First-principles data

| formula | space group | case | experimental value | theory | volume [Å³/atom] |
|---|---|---|---|---|---|
| orthorhombic Cd$_4$HgSe$_5$ (cadmium mercury selenide) | Imm2, No. 44 | - | - | r2SCAN | 29.0 |
| Mg2Cu | Fddd | -1% uniaxial strain along [010] | unstrained Mg2Cu (Fddd): volume 18.22 Å³/atom (diffraction) | PBEsol | 17.5 |
| hexagonal PbZnBiCl (lead zinc bismuth chloride) | P$\bar{6}$m2, No. 187 | biaxial ε$_∥$ = -2%, (0001) plane | - | rev-vdW-DF2 | 26.8 |
| monoclinic SrLuAl$_4$Ge$_4$ (strontium lutetium aluminum germanide) | P2/m, No. 10 | biaxial ε$_∥$ = +0.8%, (001) plane | - | PBE | 22.2 |
| orthorhombic AgAu$_2$ intermetallic | Immm, No. 71 | biaxial ε$_∥$ = -1.5%, (001) plane | - | EAM (force field) | 16.6 |
| orthorhombic PbSnO$_3$ (lead metastannate) | Cmcm, No. 63 | - | PbSnO3 (Fd-3m): volume 15.39 Å³/atom (diffraction) | r2SCAN+rVV10 | 13.9 |
| RuB2 | Pmmn | +2.4% biaxial strain in the (001) plane | unstrained RuB2 (Pmmn): volume 8.97 Å³/atom (diffraction) | r2SCAN | 9.3 |
| trigonal SnO$_2$ (stannic oxide) | P3$_1$21, No. 152 | - | SnO2 (P42/mnm): volume 11.92 Å³/atom (diffraction) | LDA | 14.9 |
| YSc4N5 | R-3m | - | - | PBEsol | 11.8 |
| hexagonal WMo$_3$Te$_8$ (tungsten molybdenum telluride) | P$\bar{6}$m2, No. 187 | - | - | LDA | 24.4 |
| rhombohedral LuScO$_3$ (lutetium scandium oxide) | R3m, No. 160 | +3% [0001] uniaxial strain | - | PET-OMat-S (machine-learned potential) | 13.5 |
| hexagonal InAlO$_3$ (indium aluminum oxide) | P6$_3$/mmc, No. 194 | - | - | PBEsol | 11.0 |
| trigonal Ga$_4$Te$_3$Se | P3m1, No. 156 | - | - | PET-OMat-S+D3(BJ) (machine-learned potential) | 28.6 |
| Fe5Co2 | C2/m | - | - | PBEsol | 11.0 |
| orthorhombic MoGeSi | Cmmm, No. 65 | +1.2% [001] uniaxial strain | - | PET-MAD-S 1.6 (machine-learned potential) | 14.3 |
| VNBr | Cmmm | at 6 GPa | - | PBE | 14.5 |
| hexagonal SiSb | P6$_3$/mmc, No. 194 | - | - | PBE | 27.0 |
| Mn2AuAl | Pmmm | +1.5% biaxial strain in the (001) plane | - | PBEsol | 14.3 |
| tetragonal HfTaGe$_2$ (hafnium tantalum germanide) | P4/mmm, No. 123 | - | - | LDA | 18.0 |
| ScGaAl2O6 | Cm | - | - | rSCAN | 10.6 |
| In4NPAs2 | P-42m | at 2 GPa | - | PET-MAD-S 1.6 (machine-learned potential) | 23.4 |
| tetragonal RbCuTiN$_2$ (rubidium copper titanium nitride) | P$\bar{4}$m2, No. 115 | +3% [100] uniaxial strain | - | r2SCAN | 17.0 |
| orthorhombic Mg$_5$HgO$_6$ (magnesium mercury oxide) | Cmmm, No. 65 | - | - | MACE-MPA-0 (machine-learned potential) | 10.7 |
| monoclinic Si$_3$CGe$_2$ | Cm, No. 8 | - | - | PET-MAD-S 1.6 (machine-learned potential) | 17.1 |
| rhombohedral VSiC$_2$ | R3m, No. 160 | - | - | PET-MAD-S 1.6 (machine-learned potential) | 10.9 |
| Ti2C | Fd-3m | - | - | PBEsol | 13.0 |
| tetragonal BaAl$_2$ZrO$_6$ (barium aluminum zirconium oxide) | P4/mmm, No. 123 | P = 2.5 GPa | - | MACE-MPA-0 (machine-learned potential) | 10.7 |
| FeSn2 | P4/mmm | - | FeSn2 (I4/mcm): volume 18.97 Å³/atom (diffraction) | RPBE | 21.3 |
| tetragonal strontium titanium oxide | I4/mcm, No. 140 | - | volume 11.84 Å³/atom (diffraction) | rSCAN | 11.9 |
| antiperovskite Co$_3$InN | - | NSP calculation | - | PBEsol | 10.8 |
| tetragonal ScAlN$_2$ (scandium aluminum nitride) | P4/mmm, No. 123 | - | - | SevenNet-l3i5 (machine-learned potential) | 10.2 |
| cubic La$_2$TiNiO$_6$ (lanthanum titanium nickel oxide) | Fm$\bar{3}$m, No. 225 | - | - | PBEsol | 11.6 |